{"formula": "SbBr3", "sg": "R-3", "case": "free-standing 2D crystal, 1 layer", "xc": "PBE0@PBE", "calculated minimum direct band gap [eV]": 4.702}
{"formula": "B2 CoAl", "sg": "Pm-3m", "case": "(110) surface, 12.0 Å film", "xc": "r2SCAN", "density of states N(E) averaged over approximately EF ± 0.2 eV [states/eV per atom]": 0.455}
{"formula": "WMo2", "sg": "Fmmm", "case": "(001) surface, 20.0 Å film", "xc": "PBEsol", "density of states N(E) averaged over approximately EF ± 0.2 eV [states/eV per atom]": 0.718}
{"formula": "K2NiF4", "sg": "Fmmm", "case": "neutral interstitial hydrogen atom, 28-atom cell, from the pure elements", "xc": "r2SCAN", "remark": "doubtful: it includes the strain energy of another functional's geometry", "E_form [eV]": 2.82}
{"formula": "WO2", "sg": "P21/c", "xc": "PBE", "atomic volume [Å³/atom]": 10.3, "experiment": "volume 11.09 Å³/atom (diffraction)"}
{"formula": "Cd2SSe", "sg": "P3m1", "xc": "Stillinger-Weber (force field)", "atomic volume [Å³/atom]": 26.2}
{"formula": "alpha-quartz SiO2", "sg": "P3221", "case": "(0001) surface plane, 5.5 Å film", "xc": "PBE", "mean nearest-neighbour (NN) spacing [Å]": 1.582, "slab thickness between the outermost nuclei [Å]": 4.658, "separation of the closest pair of atoms [Å]": 1.527}
{"formula": "ScInN2", "case": "(110) film, about 9 Å thick ({100} on the underlying cubic axes)", "xc": "WC", "remark": "doubtful: the gap is so narrow that the bands may be crossed or inverted", "calculated minimum direct band gap [eV]": 0.616}
{"formula": "AgInGe2O6", "sg": "R-3", "xc": "AM05", "calculated band gap Eg [eV]": 1.09}
{"formula": "Na6S5O", "sg": "P31m", "xc": "PBE+D3(BJ)", "remark": "doubtful: it includes the strain energy of another functional's geometry", "energy relative to the composition-weighted average of NaO and NaS in their P-62m forms [meV/atom]": -8.714}
{"formula": "In3GaSe3S", "sg": "P3m1", "case": "mercury-on-gallium substitution, 1 in 4", "xc": "r2SCAN+D3(BJ)", "remark": "doubtful: the moment doesn't fit the electron count, so bands are partly filled on this k-mesh", "calculated largest gap near EF [eV]": 0.584, "calculated electronic gap between occupied and empty levels [eV]": 0.000}
{"formula": "ZrSn3Te8", "sg": "R-3m", "case": "arsenic-on-tellurium substitution (next to 3 Sn), 12.5% As", "xc": "WC", "density of states N(E) averaged over approximately EF ± 0.4 eV [states/eV per atom]": 0.607}
{"formula": "Ag2CO3", "sg": "P21/m", "case": "neutral vacancy on the silver sublattice, 36-atom cell", "xc": "PBEsol", "mean radial displacement of the defect's first coordination shell (positive outward) [Å]": 0.019, "greatest distance moved by any host atom [Å]": 0.480}
{"formula": "PbNbO3", "sg": "Pm-3m", "case": "aluminum-on-lead substitution, 1 in 8", "xc": "LDA", "density of states N(E) averaged over approximately EF ± 0.4 eV [states/eV per atom]": 0.354}
{"formula": "geikielite (MgTiO3)", "sg": "R-3", "xc": "PBE", "atomic volume [Å³/atom]": 10.5, "experiment": "volume 10.25 Å³/atom (diffraction)"}
{"formula": "HfO2", "sg": "P42/nmc", "case": "(100) surface plane, 8.9 Å film", "xc": "PBE", "remark": "doubtful: it includes the strain energy of another functional's geometry", "surface energy per unit area [J m-2]": 1.43}
{"formula": "WTe2", "case": "arsenic-on-tellurium substitution in a sheet, 1 in 24", "xc": "PBEsol", "remark": "doubtful", "work function φ [eV]": 4.82}
{"formula": "Si2GeSn", "sg": "P3m1", "case": "(11-20) surface plane, 6.2 Å film, hydrogen-capped", "xc": "PBE", "calculated minimum direct band gap [eV]": 2.294}
{"formula": "ScTlS2", "sg": "P63/mmc", "case": "(11-20) surface, 3.7 Å film", "xc": "r2SCAN", "surface energy per unit area [J m-2]": 0.43}
{"formula": "AuAlSe2", "sg": "Pmn21", "case": "sheet, 2 layers", "xc": "LDA", "CBM depth below vacuum [eV]": 4.48}
{"formula": "SiGeO4", "sg": "Cmmm", "case": "(100) surface plane, 9.2 Å film", "xc": "PBEsol", "E_vac − E_VBM [eV]": 7.83}
{"formula": "KBi2", "sg": "Fd-3m", "case": "neutral O interstitial, 24-atom cell", "xc": "PBE", "greatest distance moved by any host atom [Å]": 0.304}
{"formula": "Ba2LaNbO6", "sg": "C2/m", "case": "neutral oxygen self-interstitial, 30-atom cell, from the pure elements", "xc": "MACE-MPA-0 (machine-learned potential)", "E_form [eV]": 0.43}
{"formula": "HgCdTe2", "sg": "I-42d", "xc": "PBE", "calculated band gap Eg [eV]": 0.00}